At the PBE level, WMo2VO8 (Pmm2, No. 25) (remark: doubtful) shows a mean density of states in a window of roughly ±0.4 eV centred on EF of 0.170 states/eV per atom.
At the PBE level, HfZr2N3 (P2/m, No. 10) (-1.5% biaxial strain in the (001) plane) shows a mean density of states in a window of roughly ±0.4 eV centred on EF of 0.309 states/eV per atom, a strain energy of 7.489 meV/atom and an average of the two in-plane principal stresses (tension taken as positive) of -6.807 GPa.
At the LDA level, PtPdAu2 (P2/m) (+1.5% uniaxial strain along [100], other dimensions held) (remark: doubtful: the average over energy may be far from the value at the Fermi level itself, and can even change the other way) shows a mean density of states in a window of roughly ±0.4 eV centred on EF of 0.640 states/eV per atom.
According to PBEsol, Nb4VSe8 (P63/mmc, No. 194) (at 4 GPa) has a mean density of states in a window of roughly ±0.4 eV centred on EF of 0.392 states/eV per atom, a spin polarisation near the Fermi level of 34.57 % and a largest atomic spin magnetic moment of 1.410 μB.
At the r²SCAN level, MoTe2 (P21/m) (+1% uniaxial strain along [010]) shows a mean density of states in a window of roughly ±0.4 eV centred on EF of 0.312 states/eV per atom.
According to PBE, Hf2ZrTi3H6 (Pm, No. 6) (+2.4% uniaxial strain along [001], other dimensions held) has a mean density of states in a window of roughly ±0.4 eV centred on EF of 0.611 states/eV per atom, a strain energy of 3.955 meV/atom and a σ (uniaxial, tension positive) of 4.696 GPa.
According to PBEsol, FeVO4 (iron vanadate) (F222, No. 22) (on the lattice of FeNbO4) has a mean density of states in a window of roughly ±0.4 eV centred on EF of 0.177 states/eV per atom and a largest atomic spin magnetic moment of 3.741 μB. Measurements on unstrained FeVO4 (P-1) find an ordered moment of 4.51 μB (for Fe, the largest of three sites, along the ellipse's major axis, at 2 K, by neutron diffraction).
At the PBE level, Ta5NbN6 (Cm, No. 8) (at 10 GPa) shows a mean density of states in a window of roughly ±0.4 eV centred on EF of 0.110 states/eV per atom.
According to LAK, WSnS4 (Imma) has a mean density of states in a window of roughly ±0.4 eV centred on EF of 0.346 states/eV per atom.
At the PBE level, Nb2WTaO8 (Pmmm) shows a mean density of states in a window of roughly ±0.4 eV centred on EF of 0.446 states/eV per atom.
According to PBEsol, CdGeS2 (I4/mcm, No. 140) (on the lattice of CdSnS2) has a mean density of states in a window of roughly ±0.4 eV centred on EF of 0.321 states/eV per atom.
At the revTPSS level, ZrTi5N6 (C2/m, No. 12) (+2.4% uniaxial strain along [100]) shows a mean density of states in a window of roughly ±0.4 eV centred on EF of 0.412 states/eV per atom.